Simulation summary

At the r2SCAN level, HfOS [P213] shows a magnetization M of 0.00 μB per atom.
At the r2SCAN level, a (11-1)-oriented surface of Zr₄PtSi₄ [P2₁/c, No. 14] shows a specific surface energy of 1.66 J/m^2.
According to r²SCAN+rVV10, ZnPtS₂ [R-3, No. 148] has a ΔHf of -0.44 eV atom⁻¹.
At the r2SCAN level, MoMn₃C₂ [P-3m1, No. 164] shows a mean atomic volume of 11.3 Å3/atom.
According to r²SCAN+U, YCoMnF₇ [Imma, No. 74] has a theoretical density of 4.02 g/cm3 and a decomposition energy ΔEd (compound minus competing phases) of 103 meV per atom.
At the r2SCAN level, Mg₃Au₂Al₅ [C2/c, No. 15] shows a theoretical density of 5.38 g/cm3, a decomposition energy ΔEd (compound minus competing phases) of 7 meV per atom, a cohesive energy of 3.31 eV atom⁻¹ and a DOS at the Fermi level of 0.02 per eV per atom.
At the r²SCAN+rVV10 level, Cr₂SnSe₅ [C2/m, No. 12] shows a ΔHf of -0.67 eV atom⁻¹.
According to AMSET (on r²SCAN's bands), LiCdZnInTe₄ [I-4, No. 82] (light: lamp, lifetime: 1, gap: HSE06, bands: semilocal) has an electron mobility in the cell of 280.1 cm2/V·s and a hole drift mobility in the PV cell of 39.9 cm2/V·s.
According to the Hubbard-I limit (on PBEsol, with multiplets scaled to measurement), CsEu₂F₇ [Fd-3m, No. 227] has a charge transfer energy ΔCT from the occupied bands to the 4f shell of 4.86 eV and a rare-earth valence (Hubbard-I) of 3.
According to r2SCAN, Mg₄Mn₃Ga₃ [Pmma, No. 51] has a mean atomic volume of 17.6 Å3/atom.
According to HSE06, MgNiGeO₄ [Imma, No. 74] has a magnetization M of 0.00 μB per atom.
According to r²SCAN+DMFT on the frontier bands at 600 K with U = 3.7 eV and J = 0.37 eV, orthorhombic CaMoO₃ (u: 3.7, j: 0.37, bands: r2scan, kelvin: 600) has a z component of the instantaneous local moment in frontier-band DMFT of 1.83 μB.
According to r²SCAN+rVV10, PBrCl4 [P4/nmm] has a theoretical density of 2.53 g/cm3, a decomposition energy ΔEd (compound minus competing phases) of 11 meV per atom and a cohesive energy of 2.44 eV atom⁻¹.
According to HSE06 under pressure (with r²SCAN's cells and pressures), ScAl3C3 [P63/mmc] has a HSE06 volume deformation potential of the minimum direct band gap of 0.12 eV.
Measurements on Ti2AlC (P63/mmc) find a density of 4.1 g/cm³ (211 MAX phase). At the r2SCAN level, Ti₂AlC MAX phase [P6₃/mmc, No. 194] shows a theoretical density of 4.04 g/cm3, a decomposition energy ΔEd (compound minus competing phases) of -13 meV per atom, a cohesive energy of 5.93 eV atom⁻¹ and a DOS at the Fermi level of 0.31 per eV per atom.
According to r2SCAN, CaGePN3 [Cmc21] has a ΔHf of -0.83 eV atom⁻¹.
According to r2SCAN, cadmium orthoborate [R-3c, No. 167] has a theoretical density of 6.06 g/cm3, a decomposition energy ΔEd (compound minus competing phases) of 55 meV per atom and a cohesive energy of 4.83 eV atom⁻¹.
At the r2SCAN level, Ta₂MoO₈ [Cm, No. 8] shows a theoretical density of 6.39 g/cm3, a decomposition energy ΔEd (compound minus competing phases) of 40 meV per atom and a cohesive energy of 6.72 eV atom⁻¹.
At the r2SCAN level, Sr₃TaO₅ [Cm, No. 8] shows a ΔHf of -3.02 eV atom⁻¹.
According to r2SCAN, BaCu₂NbN₃ [P2₁/m, No. 11] (without spin polarization) has a ΔHf of -0.61 eV atom⁻¹.
At the r²SCAN+rVV10 level, a (11-21)-oriented surface of Cs₂Ga₆Ge₃Te₁₄ [P-3m1, No. 164] shows a specific surface energy of 0.40 J/m^2.
At the r2SCAN level, NaRu₂O₄F₂ [P4₂/mnm, No. 136] shows a theoretical density of 5.31 g/cm3, a cohesive energy of 4.49 eV atom⁻¹ and a DOS at the Fermi level of 0.358 per eV per atom.
At the r2SCAN level, Ga2ZrO5 [P21/c] shows a magnetization M of 0.00 μB per atom.
At the r2SCAN level, La₂MgGeO₆ [Fdd2, No. 43] shows a theoretical density of 6.63 g/cm3, a decomposition energy ΔEd (compound minus competing phases) of 46 meV per atom and a cohesive energy of 6.11 eV atom⁻¹.